First-principles data

1. NiSnNb₂O₈ [C2/m]: LDA (remark: doubtful) effective mass of electrons 3.86 m0
2. Fe3Pt2Ni3 [Pmmm], +4.5% shear strain between [100] and [010]: r2SCAN net magnetization 1.55 μ_B/atom
3. ordered MgS₀.₅Se₀.₅ [P3m1], at 2 GPa: PBEsol mean atomic volume 23.9 Å3/atom
4. LiPd₂Pb [Fm-3m], on the lattice of LiPd2Ge: AM05 near-Fermi-level density of states (DOS, window half-width ≈ 0.2 eV) 0.346 states/eV per atom, ⟨v_F⟩ 9.359 10⁵ m/s, elastic stiffness constant C11 251.9 GPa, elastic stiffness constant C12 261.4 GPa, elastic stiffness constant C44 76.69 GPa
5. WHfSe2Te2 [P-6m2], -1% uniaxial strain along [11-20]: r²SCAN+D3(BJ) near-Fermi-level density of states (DOS, window half-width ≈ 0.2 eV) 0.274 states/eV per atom, strain energy E_s 0.704 meV/atom, tension-positive uniaxial stress -0.620 GPa
6. SnGe₅Se₂Te₄ [Cm]: r²SCAN+rVV10 directional harmonic mean hole mass ⟨1/m_h*⟩⁻¹ 0.191 m0
7. ordered AlAs₀.₂₅Sb₀.₇₅ [I-42m], +2.4% biaxial strain in the (001) plane, other dimensions held: PBE+D3(BJ) theoretical energy band gap 0.89 eV
8. AgGaSeTe [P4mm]: PBEsol mean atomic volume 21.4 Å3/atom
9. In4TeSe2S [P3m1]: LDA bulk modulus B 30 GPa
10. ordered W₀.₅Mo₀.₅SeTe [P3m1], at 1.5 GPa: optB88-vdW effective mass of electrons 0.45 m0
11. 10H-zinc sulphide, +0.8% biaxial strain in the (10-10) plane: Stillinger-Weber (force field) strain energy E_s 0.746 meV/atom, average of the two in-plane principal stresses (tension taken as positive) 0.754 GPa
12. PbGe₂S₃ [Immm]: r2SCAN crystallographic density D_x 5.625 g cm⁻³, mean nearest-neighbour distance 2.705 Å, cell parameter a 3.927 Å, lattice constant b 5.633 Å, unit-cell parameter c 11.97 Å, average of the 6 shortest interatomic distances from the S site 2.809 Å
13. SnGe3Si2Sb8 [Pm]: MACE-MPA-0 (machine-learned potential) formation enthalpy 0.24 eV per atom
14. 4H-silicon carbide [P6₃mc], started as P63mc: PBE+D3 mean atomic volume 10.4 Å3/atom [experiment: SiC (R3m): volume = 10.33 Å³/atom (diffraction)]
15. Ru₅Mo [P-3m1]: WC mean atomic volume 13.8 Å3/atom
16. Ti3Cr2N5 [C2/m], +0.8% biaxial strain in the (010) plane: rVV10 net magnetization 0.40 μ_B/atom
17. Au₂ZnSnTe₄ [I-42m]: PBEsol mean atomic volume 30.9 Å3/atom
18. In₃GaAl₂N₆ [P3m1], -2% uniaxial strain along [0001]: PBEsol effective mass of electrons 0.11 m0
19. ordered Si₀.₅Ge₀.₅ [P6₃mc], -4.5% biaxial strain in the (0001) plane: Tersoff (force field) softest optical mode frequency at q = 0 (negative if unstable) 79.92 cm^-1
20. TiNb₂N₃ [P-3m1]: PBEsol (remark: doubtful: it includes the strain energy of another functional's geometry) formation enthalpy -1.45 eV per atom
21. bcc ruthenium: PBE crystallographic density D_x 11.82 g cm⁻³, mean nearest-neighbour distance 2.642 Å, cell parameter a 3.051 Å, average of the 8 shortest interatomic distances from the Ru site 2.642 Å [experiment: Ru (P63/mmc): density = 12.2 g/cm³ (at STP)]
22. alpha-rhodium(III) oxide, +1.6% biaxial strain in the (0001) plane, other dimensions held: r2SCAN directional harmonic mean hole mass ⟨1/m_h*⟩⁻¹ 2.328 m0, strain energy E_s 9.482 meV/atom, average of the two in-plane principal stresses (tension taken as positive) 8.639 GPa
23. γ-alane, +1% uniaxial strain along [100]: PBEsol softest optical mode frequency at q = 0 (negative if unstable) 111.5 cm^-1, mean electronic dielectric constant ε_∞ 4.250
24. KHgCO3F [P-6m2]: r2SCAN crystallographic density D_x 5.113 g cm⁻³, mean nearest-neighbour distance 1.791 Å, cell parameter a 5.125 Å, unit-cell parameter c 4.551 Å, average of the 2 shortest interatomic distances from the Hg site 2.275 Å